{"formula": "Na2NiNpO6", "sg": "I4/mmm", "xc": "r2SCAN+U shifted to the HSE06 gap", "refractive index extrapolated to infinite wavelength": 2.62, "ion-clamped dielectric constant": 6.87, "n(589 nm)": 3.31, "long-wavelength Δn": 0.485, "birefringence at 589 nm": 1.161, "threshold energy for direct absorption of 1 per micrometer [eV]": 1.93}
{"formula": "potassium dithioferrate", "sg": "C2/c, No. 15", "xc": "r²SCAN", "magnetic moment [Bohr magnetons per atom]": 0.00}
{"formula": "Zr5InSn3", "sg": "P63/mcm", "xc": "r²SCAN", "R(450 nm) [%]": 45, "R(550 nm) [%]": 48, "R(633 nm) [%]": 52, "R(650 nm) [%]": 53}
{"formula": "RaFeF6", "sg": "C2/m, No. 12", "xc": "HSE", "maximum magnitude of the atomic-sphere moment μ(Fe) [μ_B]": 3.26}
{"formula": "GdCoSi3", "sg": "I4mm, No. 107", "xc": "r²SCAN", "average imaginary part of the interband relative permittivity (800–2500 nm)": 31}
{"formula": "Ca2ZnF8", "sg": "P-1, No. 2", "xc": "r²SCAN", "shear modulus [GPa]": 24.3, "Young's modulus E [GPa]": 65.2, "Poisson's ratio": 0.34, "mass per unit volume [g/cm3]": 3.38, "bulk modulus B [GPa]": 66.3, "universal anisotropic index": 2.0}
{"formula": "InAlTe2", "sg": "I-42d, No. 122", "xc": "r2SCAN+rVV10", "d_NN(Al–Te) [Å]": 2.62, "d_NN(In–Te) [Å]": 3.35}
{"formula": "Ba2Nb15O32", "sg": "R-3, No. 148", "xc": "r²SCAN", "magnetization [T]": 0.018, "spin polarisation at the Fermi level [%]": 64}
{"formula": "ScRhGa5", "sg": "P4/mmm", "xc": "r²SCAN", "DOS at E_F [per eV per atom]": 0.26}
{"formula": "C30H34", "sg": "P-1, No. 2", "xc": "r2SCAN+rVV10", "effective mass of electrons [mₑ]": 2.80}
{"formula": "Ni2SnP", "sg": "Pnma, No. 62", "xc": "r²SCAN", "interband part of Im ε(ω) at a photon energy of 0.5 eV": 60, "interband part of Im ε(ω) at a photon energy of 0.75 eV": 32, "interband part of Im ε(ω) at a photon energy of 1 eV": 29, "interband part of Im ε(ω) at a photon energy of 1.25 eV": 36, "interband part of Im ε(ω) at a photon energy of 1.5 eV": 32, "interband part of Im ε(ω) at a photon energy of 2 eV": 19}
{"formula": "Ni3Pd", "sg": "I4/mmm, No. 139", "observed": "Ni0.75Pd0.25 (alloy, Fm-3m): saturation moment per atom = 0.59 μB", "xc": "r²SCAN", "magnetization [T]": 0.67, "spin polarisation at the Fermi level [%]": -78}
{"formula": "Ba2YAg5S6", "sg": "C2/m, No. 12", "xc": "r²SCAN", "elastic tensor component C11 [GPa]": 81.6, "elastic tensor component C12 [GPa]": 40.7, "elastic tensor component C13 [GPa]": 43.4, "elastic tensor component C22 [GPa]": 97.3, "elastic tensor component C23 [GPa]": 39.3, "elastic tensor component C33 [GPa]": 107}
{"formula": "CaCu4As3", "sg": "P4/mmm", "xc": "r²SCAN", "size of the Cu NMR quadrupolar coupling C_Q [MHz]": 5.08, "highest Cu NQR frequency [MHz]": 2.70}
{"formula": "AgVTeO6", "sg": "P-31c", "xc": "r2SCAN shifted to the HSE06 gap", "ordinary refractive index at 589 nm": 3.32, "c-axis refractive index at 589 nm": 3.57}
{"formula": "lizardite-type Co3Si2O5(OH)4", "sg": "P31m, No. 157", "xc": "r2SCAN+U+rVV10", "electron mass m* in the basal (ab) plane [mₑ]": 0.46, "m_e* along c [mₑ]": 0.52}